Calculated properties

Compound  Space group  expt.  Method  Remark  Result
orthorhombic BaCe2O4  Pnma  -  r2SCAN+U  -  bulk modulus 97 GPa
tetragonal Sr2Ca2As2O  I4/mmm  -  r2SCAN+rVV10 shifted to the HSE06 gap  -  ordinary refractive index at 589 nm 2.96; n (E ∥ c, λ = 589 nm) 2.83
tetragonal La4AgZn  P4/mmm  -  r2SCAN  -  magnetic moment 0.38 μ_B/atom
orthorhombic AgRhF7  Pnma  -  r2SCAN shifted to the HSE06 gap  -  theoretical E_onset − Eg 0.01 eV; photon energy at which the direct absorption coefficient reaches 10 μm⁻¹ 2.07 eV; absorption coefficient at 589 nm from direct transitions 16 per μm; η_max of an ideal 0.5 μm thick solar cell (direct transitions only) 23.5 %
RbNaPb2As2  P3m1  -  r2SCAN+rVV10  -  volume per atom 31.2 A^3/atom
tetragonal SrHg2F8  I422  -  r2SCAN  -  strontium electric field gradient (Vzz) -2.51 ×10²¹ V/m²; EFG asymmetry (Sr) 0.00; size of the Sr NMR quadrupolar coupling CQ 18.5 MHz; max. NQR freq. (Sr) 3.08 MHz; fluorine electric field gradient (Vzz) 18.1 ×10²¹ V/m²; EFG asymmetry (F) 0.12
monoclinic NaAgP2O6  C2/c  -  HSE06  -  theoretical band gap 4.61 eV
TlPuGeO5  P-1  -  r2SCAN  -  absolute value of the spin moment μS at the Pu site (SOC included) 2.57 Bohr magnetons; total spin mag. moment incl. SO coupling 2.85 μB per formula unit
orthorhombic iron tetrafluoride  P2_12_12_1  -  r2SCAN+U  -  electron effective mass along [001] 5.1 mₑ; electron effective mass along a 16 mₑ; electron effective mass along b 30 mₑ
CaMo2Si2C  P4/mmm  -  r2SCAN  -  E_form -0.33 eV atom⁻¹
tetragonal Y4ZrCu5  P4/mmm  -  r2SCAN  -  interband ε2 at 3 eV 7.3; interband ε2 at 5 eV 8.7
W2RhIr5  Amm2  -  r2SCAN  -  electronic DOS at the Fermi energy 0.54 per eV per atom
orthorhombic Fr3PaSe4  Cmmm  -  r2SCAN+rVV10  -  volume per atom 40.4 A^3/atom
orthorhombic FrLiNd2O4  Cmcm  -  r2SCAN shifted to the HSE06 gap  4f levels left out  photon energy at which the direct absorption coefficient reaches 1 μm⁻¹ 4.93 eV; theoretical E_onset − Eg 0.42 eV; photon energy at which the direct absorption coefficient reaches 10 μm⁻¹ 5.27 eV; absorption coefficient at 589 nm from direct transitions 0.00 per μm; η_max of an ideal 0.5 μm thick solar cell (direct transitions only) 0.0 %
hexagonal Bi2Ta3S6  P6_3/mcm  -  r2SCAN  metallic, and in good metals electrons carry most of the heat  B/G ratio 2.70; vl 3.85 km/s; vt 1.91 km/s; Debye sound velocity vD 2.15 km/s; Debye temperature 226 K; lower limit of lattice thermal conductivity 0.53 W m-1 K-1
Ra2OBrF  P3m1  -  r2SCAN+rVV10  -  splitting of the top two valence bands 0.09 eV
orthorhombic Sc3O2F5  Pnma  -  HSE06  -  theoretical Eg^dir 6.86 eV; theoretical band gap including spin-orbit coupling 6.80 eV
hexagonal chromium phosphide  P6_3/mmc  CrP (Pnma): volume = 12.47 Å³/atom (diffraction)  r2SCAN  -  volume per atom 14.6 A^3/atom
monoclinic Rb2ScPuSe4  P2/m  -  r2SCAN+rVV10  -  Pu atomic magnetic moment μ(Pu) 4.80 Bohr magnetons
Sc12Co6Ge  Im-3  -  r2SCAN  -  magnetic moment 0.03 μ_B/atom
monoclinic Li3Ce2US6  C2/m  -  r2SCAN shifted to the HSE06 gap  -  theoretical E_onset − Eg 0.00 eV; photon energy at which the direct absorption coefficient reaches 10 μm⁻¹ 1.12 eV; absorption coefficient at 589 nm from direct transitions 8.9 per μm; η_max of an ideal 0.5 μm thick solar cell (direct transitions only) 30.8 %
orthorhombic Rb2MnTe2  Ibam  -  r2SCAN+rVV10 shifted to the HSE06 gap  -  refractive index in the long-wavelength limit 2.13; ε∞ 4.55; optical constant n at 589 nm 2.28; double refraction at long wavelengths 0.115; birefringence Δn at 589 nm 0.160; Abbe no. 9.1
monoclinic AgCd2GaSe2S2  Cm  -  r2SCAN with spin–orbit coupling  -  energy separation of the spin-split valence bands 0.00 meV; valence-band spin-splitting coefficient α 0.26 eV Å; CB spin splitting 0.00 meV; linear spin-splitting coefficient of the conduction band 0.15 eV Å
SrAs2S4  Cc  -  r2SCAN+rVV10 shifted to the HSE06 gap  -  refractive index in the long-wavelength limit 2.56; ε∞ 6.57; optical constant n at 589 nm 2.81; double refraction at long wavelengths 0.168; birefringence Δn at 589 nm 0.258; photon energy at which the direct absorption coefficient reaches 1 μm⁻¹ 2.69 eV